DFT results

chalcopyrite CdGeAs2 was studied in BEEF-vdW, where its volume equals 26.9 Å³ per atom.

Within HSE06+D3, arcanite (K2SO4) is found to have a lattice constant a of 7.378 Å, a lattice constant b of 5.686 Å and a lattice constant c of 9.950 Å. As measured, it has a = 7.422, b = 5.723, c = 9.998 Å (15 K, diffraction, on the paper's own axes).

Within r2SCAN, corrected for spin-orbit coupling, hexagonal GaPtMn (#194) is found to have a formation energy of -0.64 eV per atom.

β-MoAg2O4 was studied in optB88-vdW, where its lattice constant a equals 9.353 Å. Experimentally, it has a = 9.26 Å (spinel).

cubic UO2 (#225) (at the r2SCAN+U geometry) was studied in CAM-B3LYP, where its calculated least direct gap equals 6.05 eV. Measurements on it find a band gap of 2.1 eV.

Ba3V4O13 (C2/c) was studied in HSE06+D3, where its lattice constant a equals 15.803 Å, its lattice constant b equals 8.799 Å, its lattice constant c equals 10.125 Å and its cell angle β equals 112.01 degrees. When it is measured, a = 16.107, b = 8.949, c = 10.171 Å (powder XRD, on the paper's own axes).

monoclinic W2YbLiO8 (#13) was studied in DFT (r2SCAN), where its volume equals 11.9 Å³ per atom. Measurements on it find a volume of 11.82 Å³/atom (diffraction).

Within hybrid DFT (HSE06), monoclinic MnB4 (#14) is found to have a spin moment of Mn of 0.88 μB.

fluorite CdF2 (#225) was studied in DFT (r2SCAN), where its highest phonon at Γ with LO-TO splitting equals 388 cm⁻¹ and its LO phonon at Γ equals 388 cm⁻¹. Measurements on CdF2 (Fm-3m) find a zone-centre LO phonon of 381 cm⁻¹ (fluorite, far-IR reflectance).

Heusler AlVMn2 (#225) was studied in MS2, where its lattice constant a equals 5.788 Å. Experiment gives AlVMn2 (Fm-3m) a = 5.897 Å (L2_1).

Bi-I was studied in DFT (r2SCAN), where its bulk modulus equals 29 GPa. When it is measured, the bulk modulus is 31.3 GPa (cast).

orthorhombic ZnSiN2 (Pna21) was studied in DFT (PBEsol), where its formation energy equals -0.91 eV per atom.

orthorhombic HgGdCsSe3 (#63) was studied in DFT-LDA, where its lattice constant a equals 4.191 Å, its lattice constant b equals 15.456 Å and its lattice constant c equals 10.833 Å. In the lab, it shows a = 4.276, b = 15.877, c = 11.114 Å (153 K, diffraction, on the paper's own axes).

Within DFT-LDA, hexagonal Al5Co2 (#194) is found to have a formation energy of -0.51 eV per atom. Measurements on it find a formation enthalpy of -70 kcal/mol (hexagonal).

Within r2SCANh, sulvanite-type NbCu3S4 is found to have a volume of 20.8 Å³ per atom. Experimentally, NbCu3S4 (P-43m) has a volume of 20.80 Å³/atom (294 K, diffraction).

monoclinic Cr2K3P3S12 (#14) (after r2SCAN+rVV10 structural relaxation) was studied in hybrid DFT (HSE06), where its calculated least direct gap equals 3.10 eV.